Computed values

formula	symmetry	case	functional	net magnetization [μB/atom]	experiment
MgFe4Sn6(001) surface	No. 121	9.5 Å thick layer	r²SCAN+rVV10	0.95	-
NpCu2Ge2	I4/mmm	(100) surface, 8.0 Å film	LDA	0.84	-
MgMnRhPt	F-43m	(110) surface, 6.5 Å film	TASK	1.17	-
RuPtNi2Al2	-	(110) film, roughly 8 Å in thickness, outermost Al sites occupied by Ag	r²SCAN	0.20	-
vanadium(III) oxide chloride	No. 59	-	rev-vdW-DF2	0.67	-
UCuAs2	No. 129	-	PBEsol+SOC	0.42	saturation moment per atom = 0.3175 μB (single crystal, magnetisation)
Cr3Fe3GeAs2(10-10) surface	No. 189	20.4 Å thick layer	GGA-PBEsol	0.77	-
α-Sr2CrO4(001) surface	-	18.8 Å thick layer	r²SCAN+rVV10	0.29	-
Mn2Ga2Ge	P-3m1	(10-10) surface, 7.1 Å film	GGA-PBEsol	0.96	-
Fe2CoPt3	-	(010) film, approximately 11 Å in thickness, {110}-oriented in the parent tetragonal frame, manganese in place of the outermost iron	r²SCAN	1.72	-
RbAmO2F2(11-20) surface	No. 166	6.3 Å thick layer	LDA+U	0.67	-
V2WSi6(001) surface	No. 21	12.7 Å thick layer	r²SCAN	0.17	-